Simulation summary

ZrNb5N6 (Cmmm), at 3 GPa; DFT (r2SCAN); longest N bond length in the first coordination shell 2.329 Å; (V − V0)/V0 -0.983 %
Hg2Ga2Se3Te (P3m1); PBE+D3(BJ); ΔHf -0.1 eV per atom
Cd3Hg2Se5 (I-4m2), biaxial ε∥ = -2.4%, (110) plane; Stillinger-Weber (force field); V/N 27 A^3/atom
Mn3Ni9Ga4 (P4/mmm), biaxial ε∥ = -0.8%, (001) plane; DFT-PBE; magnetic moment 0.8 μB per atom
TiTaWCo9 (P4mm); EAM (force field) (remark: without LO-TO splitting); top zone-centre optical mode 322 cm⁻¹
In2AlAs3 (I-4m2), on the lattice of In2AlP3; DFT-PBEsol (remark: without LO-TO splitting); top zone-centre optical mode 386 cm⁻¹
manganese(II) selenide (MnSe) (Pmc21), -2% uniaxial deformation along [100]; DFT-PBE; calculated E_gap 1.3 eV [expt.: unstrained MnSe (NaCl type, Fm-3m): band gap = 2.5 eV]
YReFe2Si2 (Cmmm); SCAN; density of states within about 0.2 eV of the Fermi energy 0.557 states/eV per atom; DOS spin polarization near EF -19.99 %; largest local spin magnetic moment μ_spin 2.035 μ_B
Na2PrTe2F (Cmmm); DFT-PBE; V/N 32 A^3/atom
GaInN2 (P3m1); hybrid DFT (HSE06); calculated E_gap 1.3 eV [expt.: In0.5Ga0.5N (alloy, wurtzite, P63mc): band gap = 1.75 eV (film, 295 K, optical absorption)]
AlB5N6 (P-6m2), at 1 GPa; HSE06@PBE; calculated lowest direct band-gap energy E_dir 5.205 eV
La2FeCoO6 (P-1); DFT-PBEsol; largest local spin magnetic moment μ_spin 3.542 μ_B